Calculated properties

When CsAsO2 (space group P3121) is calculated with rMS-RPBEl, the electron effective mass m* is 2.08 mₑ.
We ran MACE-MPA-0 (machine-learned potential) on Au<sub>3</sub>Cu (space group P6<sub>3</sub>/mmc) and found that its θ<sub>D</sub> from the mean sound velocity is 156.4 K.
When barium nickelate (space group P6₃mc, hexagonal) (+2% biaxial strain in (101̄0), no Poisson relaxation) is calculated with r2SCAN, the orientationally averaged effective hole mass (harmonic average) is 2.196 mₑ.
We ran r2SCAN+rVV10 on MnNiAl<sub>2</sub> (space group P4/mmm) and found that its near-Fermi-level density of states (DOS, window half-width ≈ 0.2 eV) is 0.464 states/eV per atom, its average v<sub>F</sub> is 4.512 10⁵ m/s, its spin polarization near E<sub>F</sub> is 8.65 % and its maximum local spin moment is 3.005 Bohr magnetons.
When Pd<sub>2</sub>AuTl (space group P4<sub>2</sub>/mmc) is calculated with PET-OMat-S (machine-learned potential), the formation energy is -0.15 eV/atom.
We ran SevenNet-0 (machine-learned potential) on CaUSi<sub>4</sub> (space group Cm) (remark: not the ground state) and found that its cell volume per atom is 19.2 Å^3/atom.
We ran HSE06 on Pt<sub>2</sub>AgCuAl<sub>6</sub> (space group P3m1) and found that its calculated band-gap energy is 0.00 eV.
We ran r2SCAN on Mg4Zn3O7 (space group R-3m) and found that its cell parameter a is 2.993 angstrom, its c-axis lattice parameter is 51.26 angstrom, its crystallographic density D<sub>x</sub> is 5.076 g cm⁻³, its mean nearest-neighbor separation is 2.106 angstrom, its shortest Zn nearest-neighbour distance is 2.131 angstrom and its distance from Zn to its farthest first-shell neighbor is 2.139 angstrom.
When CoPd<sub>5</sub> (space group P-6m2) (-0.8% equibiaxial strain in (0001)) is calculated with vdW-DF, the total magnetic moment per atom is 0.51 Bohr magnetons per atom.
We ran mBJ on SrB<sub>2</sub>PtO<sub>6</sub> (space group R-3) (-1.2% equibiaxial strain in (0001)) and found that its orientationally averaged effective hole mass (harmonic average) is 2.901 mₑ.
We ran r2SCAN on Sr2BiSbO2S3 (space group P-1) (P-1 order with 80% unlike pairs) and found that its crystallographic density D<sub>x</sub> is 5.207 g cm⁻³, its mean nearest-neighbor separation is 2.344 angstrom, its cell parameter a is 6.817 angstrom, its b lattice parameter is 7.891 angstrom and its c-axis lattice parameter is 8.176 angstrom.
We ran SevenNet-0 (machine-learned potential) on PdPt<sub>2</sub>Sb<sub>2</sub> (space group R-3m) (+1% strain applied along the [11-20] axis) and found that its cell volume per atom is 20.5 Å^3/atom.
We ran optB88-vdW on Mn<sub>2</sub>N (space group Pbcn) (NSP calculation) and found that its near-Fermi-level density of states (DOS, window half-width ≈ 0.4 eV) is 1.335 states/eV per atom.
We ran PBEsol on Ba<sub>2</sub>TiTaO<sub>6</sub> (space group Fm-3m) and found that its cell volume per atom is 13.1 Å^3/atom.
We ran MACE-MPA-0 (machine-learned potential) on CaTiGe<sub>2</sub>O<sub>7</sub> (space group C2) (-0.5% equibiaxial strain in (001)) and found that its energy difference ΔE with respect to the unstrained lattice is 0.342 meV atom⁻¹ and its average in-plane normal stress (+ tensile, − compressive) is -0.855 GPa.
We ran HSE06 on Sn<sub>2</sub>Si<sub>4</sub>GeC (space group Pm) and found that its calculated band-gap energy is 0.00 eV.
We ran PBEsol on BaCdCu<sub>4</sub>O<sub>6</sub> (space group Pmm2) and found that its calculated band-gap energy is 0.00 eV.
When Be<sub>4</sub>Mg<sub>2</sub>SeTe<sub>5</sub> (space group Cm) (at p = 1 GPa) is calculated with HSE06, the calculated minimum direct band gap is 2.972 eV.
When honeycomb layered Na<sub>3</sub>SbCo<sub>2</sub>O<sub>6</sub> (uud spin arrangement) is calculated with AM05, the near-Fermi-level density of states (DOS, window half-width ≈ 0.4 eV) is 0.457 states/eV per atom, the spin polarization near E<sub>F</sub> is -32.65 %, the maximum local spin moment is 2.494 Bohr magnetons and the ΔE with respect to the parallel-spin start is -0.435 meV per Co atom. In the lab, Na3SbCo2O6 (C2/m) shows an ordered moment of 1.79 μB (for Co, 1.5 K, neutron powder diffraction).
When W<sub>2</sub>AlC (space group P6<sub>3</sub>/mmc) is calculated with r2SCAN+SOC, the near-Fermi-level density of states (DOS, window half-width ≈ 0.2 eV) is 0.658 states/eV per atom.
We ran LDA on Ir<sub>2</sub>InB (space group Cmcm) (remark: doubtful: the average over energy may be far from the value at the Fermi level itself, and can even change the other way) and found that its near-Fermi-level density of states (DOS, window half-width ≈ 0.2 eV) is 0.320 states/eV per atom.
We ran AM05 on Cs2SrSnGeTe4 (space group Cm) (on the lattice of Cs2SrSnGeSe4) and found that its orientationally averaged effective hole mass (harmonic average) is 0.416 mₑ.
We ran PBEsol on PdNi<sub>6</sub>Ag<sub>2</sub>In<sub>3</sub> (space group P3m1) and found that its crystallographic density D<sub>x</sub> is 9.968 g cm⁻³, its mean nearest-neighbor separation is 2.516 angstrom, its cell parameter a is 4.251 angstrom, its c-axis lattice parameter is 10.85 angstrom and its avg. NN distance at the Ag site (14 neighbors) is 2.878 angstrom.
We ran r2SCAN on MgHgGe<sub>2</sub>P<sub>4</sub> (space group I-4) (+1.2% strain applied along the [001] axis) and found that its cell volume per atom is 22.2 Å^3/atom.